DFT results

HSE06+D3 run on cubic RhSbS (P2_13) finished: calculated band-gap energy = 1.59 eV
r2SCAN meta-GGA run on hexagonal AcPt3 (P6_3/mmc) finished: net magnetization = 0.00 μB/atom
HSEsol run on K2CuAs (Cmcm) finished: net magnetization = 0.00 μB/atom
RPBE run on trigonal Co2Al2Si (P-3m1), compare: elements finished: GGA-RPBE atomic volume = 13.27 Å³/atom, RPBE enthalpy of formation ΔH_f at 0 K = -0.497 eV per atom
r2SCANh run on Sr2Ti3O8 (C2/m) finished: high-frequency relative permittivity = 4.12, lowest zone-centre optical mode frequency = 62 cm-1, highest Γ-point phonon frequency including LO–TO splitting = 761 cm-1
r2SCAN+rVV10 run on CuSiAsS (R3m) finished: mean atomic volume = 18.8 Å³/atom
r2SCAN+rVV10 run on hexagonal InGaS3 (P6_1) finished: calculated band-gap energy = 2.60 eV; vs observed: band gap = 2.73 eV (imaging spectroscopic ellipsometry)
r2SCAN meta-GGA run on CrB-type HfAl (Cmcm), (130) surface finished: surface energy γ = 2.03 J/m²